{"compound": "Ag2CaSiSe4 (100)", "space_group": "I222, no. 23", "system": "7.0 Å thick layer", "method": "rev-vdW-DF2", "remark": "doubtful: the cells may differ in a second way, such as a distortion that only some of them made, so their differences needn't come from the stated change", "theoretical band gap [eV]": 1.09}
{"compound": "Zn2CaRb2S4 (010)", "space_group": "C2/m, no. 12", "system": "7.9 Å thick layer", "method": "r2SCAN", "theoretical band gap [eV]": 2.05}
{"compound": "Sn4Ni (100)", "space_group": "P4/nbm, no. 125", "system": "12.5 Å thick layer", "method": "HSE03", "theoretical band gap [eV]": 0.00}
{"compound": "CdSbI", "space_group": "P2_1/m, no. 11", "system": "atomically thin sheet, 2-layer slab", "method": "HSE06+D3(BJ)", "theoretical band gap [eV]": 0.85}
{"compound": "ZrS2", "space_group": "P2_1/m, no. 11", "method": "r²SCAN+rVV10", "theoretical band gap [eV]": 1.27, "experiment": "ZrS2 (1T, P-3m1): band gap = 1.7 eV"}
{"compound": "NiPrON", "space_group": "Pmmm, no. 47", "method": "PBEsol", "theoretical band gap [eV]": 0.00}
{"compound": "Co2HfB2 (100)", "space_group": "I4/mmm, no. 139", "system": "3.4 Å thick layer", "method": "LDA", "theoretical band gap [eV]": 0.00}
{"compound": "VTi2O6 (010)", "space_group": "Pnnm, no. 58", "system": "9.9 Å thick layer", "method": "HSE06", "theoretical band gap [eV]": 2.76}
{"compound": "Y6C2N (010)", "space_group": "C2/m, no. 12", "system": "7.1 Å thick layer", "method": "PBEsol", "theoretical band gap [eV]": 0.00}
{"compound": "Al2CaTe4 (100)", "space_group": "P4/nbm, no. 125", "system": "12.0 Å thick layer", "method": "PBEsol", "theoretical band gap [eV]": 1.67}
{"compound": "ZnRuO4 (001)", "space_group": "P2/c, no. 13", "system": "5.0 Å thick layer", "method": "optPBE-vdW", "theoretical band gap [eV]": 0.00}
{"compound": "Ni5Sc4Sr (110)", "space_group": "P4/mmm, no. 123", "system": "6.8 Å thick layer", "method": "HSE12", "theoretical band gap [eV]": 0.00}
{"compound": "ordered Cd0.5Zn0.5O", "space_group": "C2/m, no. 12", "method": "TM", "theoretical band gap [eV]": 0.00}
{"compound": "Ti2Te", "space_group": "I4/mmm", "method": "HSE06", "theoretical band gap [eV]": 0.00}
{"compound": "GaMgNO (100)", "space_group": "Pca2_1, no. 29", "system": "8.4 Å thick layer", "method": "PBEsol", "theoretical band gap [eV]": 1.66}
{"compound": "Ag2CaGeS4", "space_group": "I222, no. 23", "method": "HSE06", "theoretical band gap [eV]": 1.36}
{"compound": "Ba2SeH2", "space_group": "I4/mmm, no. 139", "method": "r2SCAN", "theoretical band gap [eV]": 2.48}
{"compound": "Hf3C2 (11-20)", "space_group": "R-3m, no. 166", "system": "4.9 Å thick layer", "method": "HSE06", "theoretical band gap [eV]": 0.00}
{"compound": "Mn3Rh2Se8", "space_group": "C2/m", "method": "HISS", "remark": "not the ground state", "theoretical band gap [eV]": 0.00}
{"compound": "BiSb5SeTe8", "space_group": "Cm, no. 8", "method": "LDA", "theoretical band gap [eV]": 0.21}
{"compound": "InAg2Sr2 (010)", "space_group": "C2/c, no. 15", "system": "9.1 Å thick layer", "method": "HSE06", "theoretical band gap [eV]": 0.00}
{"compound": "Zn6Mg6Ca (10-11)", "space_group": "P6/mmm, no. 191", "system": "12.6 Å thick layer", "method": "HSE06", "theoretical band gap [eV]": 0.00}
{"compound": "Nb3Ti2N5 (010)", "space_group": "C2/m, no. 12", "system": "8.6 Å thick layer", "method": "HSEsol", "theoretical band gap [eV]": 0.00}
{"compound": "ZnCo2Y2 (100)", "space_group": "Immm, no. 71", "system": "8.1 Å thick layer", "method": "HSE06", "theoretical band gap [eV]": 0.00}